hybrid DFT (HSE06) predicts that KNiGaF$_{6}$ in P312, #149 (UUD spin structure) (remark: doubtful: the k-mesh, or the interpolation on it, may be too coarse) has a magnetic energy difference E − E(FM start) of -0.340 meV per Ni atom. hybrid DFT (HSE06) predicts that In$_{6}$GaSb$_{7}$ in R3, #146 has a calculated smallest valence-to-conduction band gap at the same k-point of 0.336 eV and a direction-averaged hole mass m$_{h}$ (harmonic mean) of 0.050 m_e. MACE-MPA-0 (machine-learned potential) predicts that LiYbCd in P-6m2 has a cell volume per atom of 25.6 A^3/atom. DFT-PBEsol predicts that PtRh$_{5}$Al$_{6}$ in Cmmm, #65 has an electronic density of states near the Fermi level (within about 0.4 eV) of 0.329 states/eV per atom. rev-vdW-DF2 predicts that WTi$_{2}$S$_{4}$Se$_{2}$ in P-6m2, #187 has an electronic density of states near the Fermi level (within about 0.2 eV) of 0.412 states/eV per atom. r2SCAN-L predicts that Nb$_{4}$ReMo in Cmmm, #65 (at 1.5 gigapascals) has a calculated VBM–CBM gap of 0.00 eV. WC gives BaCuSeF in P4/nmm, #129 an electron effective mass m* of 0.43 m_e. DFT (r2SCAN) predicts that Pb$_{3}$Si$_{13}$ in R3m, #160 (+3% [0001] uniaxial strain, lateral dimensions fixed) has an electronic density of states near the Fermi level (within about 0.4 eV) of 0.154 states/eV per atom, an energy difference ΔE with respect to the unstrained lattice of 9.501 meV atom⁻¹ and a σ$_{uniaxial}$ (tensile > 0) of 4.160 GPa. DFT-PBEsol predicts that Al$_{3}$In$_{3}$P$_{2}$N$_{3}$Sb in Pmm2, #25 (+0.5% (100) biaxial strain) has an electronic density of states near the Fermi level (within about 0.4 eV) of 0.260 states/eV per atom, an energy difference ΔE with respect to the unstrained lattice of 0.289 meV atom⁻¹ and a mean biaxial stress (tension positive) of 0.695 GPa. hybrid DFT (HSE06) predicts that Ta$_{4}$Mo in R-3m, #166 has a compression modulus of 218 GPa. r2SCAN+D3(BJ)-ATM predicts that C16H6S6 in C2/c has a cell volume per atom of 12.7 A^3/atom. In the lab, C16H6S6 (C2/c) shows a volume of 12.73 Å³/atom (160 K, diffraction). vdW-DF-cx gives Sr4SeTe3 in Cmmm a cell volume per atom of 34.8 A^3/atom. r2SCAN+rVV10 predicts that Hf$_{2}$WS$_{2}$Se$_{4}$ in P3m1, #156 (-2.4% uniaxial deformation along [1-100]) has an energy difference ΔE with respect to the unstrained lattice of 5.680 meV atom⁻¹ and a σ$_{uniaxial}$ (tensile > 0) of -3.164 GPa. r2SCAN+D3(BJ) gives C$_{18}$H$_{12}$F$_{4}$ in P-1, #2 (+1% uniaxial deformation along [010]) a cell volume per atom of 9.9 A^3/atom. When unstrained C18H12F4 (P-1) is measured, the volume is 10.41 Å³/atom (183 K, diffraction). hybrid DFT (HSE06) gives hexagonal SrNiO3 in P63/mmc an a of 5.385 angstrom, a unit-cell parameter c of 4.733 angstrom, a mass density of 5.430 g/cc, an avg. NN distance r$_{NN}$ of 2.016 angstrom, a distance from nickel to the closest atom in its first coordination shell of 1.846 angstrom and a longest center-to-vertex distance in the Ni coordination polyhedron of 1.846 angstrom. Experiment gives it a = 5.355, c = 4.86 Å. HSE12 predicts that FeNi$_{7}$B$_{4}$ in Cmm2, #35 (+4.5% [001]/[010] shear strain) has an electronic density of states near the Fermi level (within about 0.4 eV) of 0.202 states/eV per atom, a spin polarization near the Fermi level of -11.94 % and a maximum spin magnetic moment on a single atom of 3.132 Bohr magnetons. r2SCAN+D3(BJ)-ATM gives K2TaNbO6 in Cm (+2% uniaxial strain along [001], other dimensions held) an ε$_{∞}$ (isotropic average) of 4.751 and a direction-averaged n(0) of 2.180. When KTa0.5Nb0.5O3 (alloy) is measured, the refractive index is 2.275 (film, at 488 nm). DFT-PBEsol predicts that Ag$_{2}$Ni$_{2}$TeO$_{6}$ in C2/m, #12 has a magnetic moment of 0.36 μB/atom. PET-OMAD-S (machine-learned potential) predicts that Ag$_{2}$ZnAsSeS$_{3}$ in Cm, #8 (Cm chemical order, 50% hetero-pairs) has a cell volume per atom of 22.3 A^3/atom. rev-vdW-DF2 gives ZnTe in R-3m, #166 a compression modulus of 25 GPa. In the lab, ZnTe (cubic ZnS type, F-43m) shows a bulk modulus of 51 GPa (mean cation polyhedral modulus, equals crystal's by symmetry). HSE06+D3 predicts that Bi2Te3 in P-3m1 (+1% biaxial strain in the (0001) plane) has a calculated VBM–CBM gap of 1.02 eV. When unstrained Bi2Te3 (rhombohedral tetradymite, R-3m) is measured, the band gap is 0.17 eV. DFT (LDA) gives Ca2Ni2O5 in P4/mmm an electronic density of states near the Fermi level (within about 0.2 eV) of 0.776 states/eV per atom. PET-MAD-S 1.6 (machine-learned potential) predicts that Nb2AlSn3 in Fdd2 (remark: without LO-TO splitting) has a top zone-centre optical mode of 284 cm^-1. DFT (r2SCAN) gives Co$_{4}$AgNi in P-6m2, #187 a C13 of 95.36 GPa, a C33 of 311.1 GPa, a C44 of 49.56 GPa, a maximum spin magnetic moment on a single atom of 1.933 Bohr magnetons, a Voigt-Reuss-Hill Poisson ratio ν$_{VRH}$ of 0.319 and an isotropic aggregate V$_{P}$ of 5.530 km/s.